Simulation summary

[LDA] ordered Si0.5Ge0.25Sn0.25 in P2/m, (010) in-plane biaxial strain of +1.5%: energy difference ΔE with respect to the unstrained lattice = 4.500 meV/atom, avg. in-plane stress (+ = tension) = 2.092 GPa
[HSE06] LaTaN2O in Fmmm, started as Fmmm: lattice parameter a = 7.885 Å, lattice constant b = 7.999 Å, c-axis lattice parameter = 8.241 Å, density = 9.300 g/cc, avg. NN distance rNN = 2.139 Å, shortest Ta nearest-neighbor distance = 2.032 Å
[r2SCAN] Ca2Sb2O7 in P21: average volume per atom = 12.8 Å³ per atom; vs expt.: Ca2Sb2O7 (Fd-3m): volume = 12.27 Å³/atom (diffraction)
[r²SCAN+D3(BJ)] ordered Ga0.5Al0.5P0.5Sb0.5 in P3m1: average volume per atom = 24.4 Å³ per atom
[r2SCAN] Ta6CuAu in P4/mmm: electronic DOS in a window of about ±0.4 eV centered on the Fermi energy = 0.839 states/eV per atom
[PET-OMat-S (machine-learned potential)] Ti8SiC3 in R-3m, (10-10) in-plane biaxial strain of +2.4%: energy difference ΔE with respect to the unstrained lattice = 8.099 meV/atom, avg. in-plane stress (+ = tension) = 3.519 GPa
[MACE-MPA-0 (machine-learned potential)] CoPtAs in P4/nmm (remark: without LO-TO splitting): top zone-centre optical mode = 281 cm^-1
[PBEsol] fluorite AmO2, +2.25% biaxial strain in (001), no Poisson relaxation (remark: doubtful): electronic DOS in a window of about ±0.2 eV centered on the Fermi energy = 1.004 states/eV per atom, average vF = 1.815 10⁵ m/s, spin polarisation near the Fermi level = 100 %
[HSEsol] ordered Au2HfSe2.5S0.5 in Pm: theoretical Eg^dir = 0.714 eV
[PET-OMat-S (machine-learned potential)] W4IrRhAl6 in P-3m1: enthalpy of formation = -0.29 eV atom⁻¹
[LDA] NbPt2Co in P4/mmm: electronic DOS in a window of about ±0.2 eV centered on the Fermi energy = 0.419 states/eV per atom, average vF = 2.854 10⁵ m/s
[MACE-MPA-0 (machine-learned potential)] Si2CGe in Cmm2, +1% uniaxial strain along [001]: energy difference ΔE with respect to the unstrained lattice = 0.233 meV/atom, uniaxial stress (+ tensile, − compressive) = 0.481 GPa